First-principles data

As measured, Na2S2 (R-3m) has a volume of 26.23 Å³/atom (diffraction). Calculations on beta-sodium disulphide with DFT (PBEsol) yield a volume of 21.7 Å³ per atom. Calculations on Eu3Sb4S9 (Pnma) with revPBE+D3 yield a formation energy of -1.11 eV per atom. With PBE+D3, we obtain for MnPb2O4 (P-421c) (remark: in its own antiferromagnetic order) a net magnetic moment of 0.00 μB per atom. In the lab, FeCr2O4 (Fd-3m) shows a shear modulus of 104.9 GPa (chromite, spinel, single crystal, 298 K), a C11 of 322.5 GPa (chromite, single crystal, 298 K) and a C12 of 143.7 GPa (chromite, single crystal, 298 K). Calculations on chromite (FeCr2O4) with r2SCAN meta-GGA yield an isotropic shear modulus of 64.8 GPa, an isotropic Young's modulus of 175 GPa, an isotropic Poisson's ratio of 0.351, an elastic constant C11 of 257 GPa, an elastic constant C12 of 164 GPa and an elastic constant C13 of 164 GPa. With rVV10, we obtain for marcasite FeTe2 (Pnnm) a spin moment of Fe of 0.00 μB. When HgCs2Se2 (Pbam) is measured, the band gap is 2.9 eV (powder, diffuse reflectance). With an optimally tuned hybrid with spin-orbit coupling, we obtain for HgCs2Se2 (Pbam) (using the r2SCAN-rVV10 relaxed structure) a calculated band gap of 3.73 eV. Calculations on Ni2NbSn (Fm-3m) with rev-vdW-DF2 yield a formation energy of -0.22 eV per atom. Calculations on V4KO10 (Cmcm) with HSEsol yield a net magnetic moment of 0.01 μB per atom. Calculations on Ga3Rh (P42/mnm) with r2SCAN meta-GGA yield a cohesive energy of 3.92 eV per atom. Experiment gives Ba2RbP5O15 (Pc) a volume of 14.94 Å³/atom (173 K, diffraction). With rev-vdW-DF2, we obtain for Ba2RbP5O15 (Pc) a volume of 15.1 Å³ per atom. In experiments on Tl6SeI4 (P4/mnc), the band gap is 1.86 eV (single crystal, indirect). Calculations on Tl6SeI4 (thallium selenide iodide) (P4/mnc) (using the r2SCAN-rVV10 relaxed structure) with G0W0 from r2SCAN yield a calculated band gap of 2.48 eV. Experimentally, LiZnNbO4 (P4322) has a volume of 11.09 Å³/atom (diffraction). With HSEsol, we obtain for tetragonal spinel lithium zinc niobate a volume of 10.8 Å³ per atom. With PBE0, we obtain for SnBaS2 (P21/c) a formation energy of -1.44 eV per atom. With B3LYP, we obtain for Rb3Ta2AsS11 (Cc) a formation energy of -0.98 eV per atom. In experiments on Ti2LiO4 (Fd-3m), a = 8.391 Å (diffraction). Calculations on spinel Ti2LiO4 with r2SCAN+D4 yield a lattice constant a of 8.366 Å. Calculations on Sn3Lu5 (P63/mcm) with B3LYP yield a lattice constant a of 8.813 Å and a lattice constant c of 6.479 Å. When LuNi2B2C (I4/mmm) is measured, the Debye temperature is 360 K (calorimetric, specific heat). Calculations on LuNi2B2C (I4/mmm) with r2SCAN+rVV10 yield a longitudinal speed of sound of 6.06 km/s, a transverse speed of sound of 3.11 km/s and a Debye temperature of 470 K. Calculations on Sn7Ru3 (Im-3m) with SCAN yield a formation energy of -0.20 eV per atom. With vdW-DF-cx, we obtain for Ba3Zr2S7 (P42/mnm) a formation energy of -2.01 eV per atom. In the lab, CrF3 (R-3c) shows an ordered moment of 3 μB (rhombohedral VF3 type, for Cr, neutron diffraction). Calculations on CrF3 (chromic fluoride) (R-3c) with PBE+D3 (remark: D3 may have made this false) yield a spin moment of Cr of 2.32 μB. With r2SCAN meta-GGA, we obtain for NaAsS2 (P21/c) a cohesive energy of 3.17 eV per atom. Experimentally, Bi2MnTe4 (R-3m) has a volume of 31.69 Å³/atom (diffraction). Calculations on Bi2MnTe4 (R-3m) with optB88-vdW yield a volume of 32.3 Å³ per atom. In the lab, AgLa (Pm-3m) shows a = 3.814 Å (CsCl type, polycrystal, 298 K, X-ray diffraction). Calculations on CsCl-type AgLa (Pm-3m) with DFT (PBE) yield a lattice constant a of 3.831 Å. Experiment gives InPS4 (I-4) a volume of 23.87 Å³/atom (diffraction). With revPBE+D3, we obtain for InPS4 (I-4) a volume of 22.9 Å³ per atom.